LDA run on HfO2 (hafnium(IV) oxide), (001) slab, t ≈ 8 Å, outermost Hf atoms replaced with V finished: largest spin moment on one atom = 0.867 μB
r²SCAN+rVV10 run on H2MnO2, 2D slab finished: largest spin moment on one atom = 4.560 μB
PBE+U run on CoF6KNa2 (Fm-3m, cubic) finished: largest spin moment on one atom = 3.237 μB
HSE06 run on CrGeTe2 (Pnnm), (001) surface, 8.1 Å film finished: largest spin moment on one atom = 3.927 μB
LAK run on orthorhombic calcium manganese oxide, (100) face, film 7.9 angstroms in thickness (remark: not the ground state) finished: largest spin moment on one atom = 2.864 μB
LDA run on FeBr3 (iron tribromide) (R-3, rhombohedral) finished: largest spin moment on one atom = 3.741 μB; vs measured: ordered moment = 4.9 μB (single crystal, for Fe, 4.8 K, single-crystal neutron diffraction)
PBE run on AgP2Se6V (C2, monoclinic), 2D slab, 1L nanosheet finished: largest spin moment on one atom = 2.114 μB
PBE run on ordered AlSb0.25As0.75 (P-43m, cubic), neutral Sb vacancy defect, 32 atoms per supercell finished: largest spin moment on one atom = 0.039 μB
PBE run on MgCr2O4 (magnesium chromite) (I4_1/amd, tetragonal) finished: largest spin moment on one atom = 2.995 μB; vs measured: ordered moment = 1.63 μB (for Cr, neutron powder diffraction)
PBE+U run on CdMnCl4, sheet finished: largest spin moment on one atom = 4.591 μB
HSE06 run on FeTa2O6 (P42/mnm) finished: largest spin moment on one atom = 3.695 μB; vs measured: ordered moment = 4.08 μB (for Fe)
r2SCAN run on perovskite potassium trifluoronickelate (remark: not the ground state) finished: largest spin moment on one atom = 1.806 μB; vs measured: ordered moment = 1.9 μB (perovskite, for Ni, neutron diffraction)
PBE run on FeTaO4 (C2/m) finished: largest spin moment on one atom = 4.012 μB; vs measured: FeTaO4 (P42/mnm): ordered moment = 2.96 μB (for Fe, 77 K)
r2SCAN run on TiCl3 (titanous chloride), 2D slab finished: largest spin moment on one atom = 0.811 μB
PBEsol run on GdLiSe2 (R-3m, rhombohedral), (11-20) face, film 8.1 angstroms in thickness finished: largest spin moment on one atom = 6.891 μB
LDA run on CuCrSe2 (copper chromium diselenide) (R3m, rhombohedral), (11-20) face, film 7.3 angstroms in thickness finished: largest spin moment on one atom = 2.966 μB